Simulation summary

Within HSE06 hybrid DFT, Mg6HfO8 (Fm-3m) is found to have a softest optical mode frequency at q = 0 (negative if unstable) of 155.0 cm^-1.
Within r2SCAN meta-GGA, Sc2C3N6 (C2/m, no. 12) is found to have a ⟨d_NN⟩ (Sc site, 7-fold coordination) of 2.293 Å.
Within r2SCAN meta-GGA, ZrPdLi (Fmm2, no. 42) is found to have an atomic volume of 17.2 Å³ per atom.
Within DFT (PBEsol), Ca2MgPAs (Cmc2_1, no. 36) is found to have a hole conductivity effective mass (directional harmonic mean) of 1.673 m0, a G_H of 31.92 GPa, an aggregate Young's modulus Y (VRH) of 78.91 GPa, a Poisson's ratio (Voigt–Reuss–Hill average) of 0.236 and a polycrystalline longitudinal sound velocity of 5.619 km s⁻¹.
Within DFT (PBEsol), Sr3S2Se (P-3m1, no. 164) is found to have a hole conductivity effective mass (directional harmonic mean) of 0.511 m0, a G_H of 32.68 GPa, an aggregate Young's modulus Y (VRH) of 80.65 GPa, a C11 of 91.53 GPa and a C12 of 25.89 GPa.
PoGa2Te4 (I4/m, no. 87) was studied in DFT (PBEsol) (remark: without LO-TO splitting), where its highest Γ-point phonon frequency equals 227 cm^-1.
MgCu2GeSe4 (I-42m, no. 121) (+3% uniaxial strain along [001], other dimensions held) was studied in HSE06 hybrid DFT, where its theoretical E_g equals 1.19 eV.
Within r2SCAN meta-GGA, NbCo4Al (F-43m, no. 216) (-0.75% uniaxial strain along [001]) is found to have an atomic volume of 11.8 Å³ per atom.
Within PBEsol+SOC, SrVO2 (R-3m, no. 166) (on the lattice of CaVO2) is found to have a theoretical E_g of 0.00 eV.
Within HSE06 hybrid DFT, Ga3AlN4 (I-42m, no. 121) is found to have a theoretical minimum vertical band gap of 3.625 eV. Measurements on Ga3AlN4 (alloy, P63mc) find a band gap of 3.95 eV (film, 106 nm, 300 K, spectroscopic ellipsometry).
Ir2TiAl4 (R-3m, no. 166) was studied in r²SCAN+rVV10+SOC, where its heat of formation equals -0.86 eV/atom.
Within r2SCAN meta-GGA, Sn2GeSi (Pmm2, no. 25) is found to have a maximum first-shell bond length around silicon of 2.607 Å.
ScInS2 (R-3m, no. 166) was studied in HSE06 hybrid DFT, where its theoretical minimum vertical band gap equals 2.191 eV.
Within PET-OMat-S (machine-learned potential), InGa5PSb5 (Pmm2, no. 25) is found to have a bulk modulus K of 46 GPa.
Within WC, TiRh5 (Cmmm) (at 5 GPa) is found to have an average DOS within approximately ±0.2 eV of the Fermi level of 1.064 states/eV per atom.
Within WC, NaLiLaScTe4 (P2/m, no. 10) (remark: doubtful: it includes the strain energy of another functional's geometry) is found to have an alloy formation enthalpy from the P2/m parent compounds Li2LaScTe4 and Na2LaScTe4 of -9.365 meV atom⁻¹.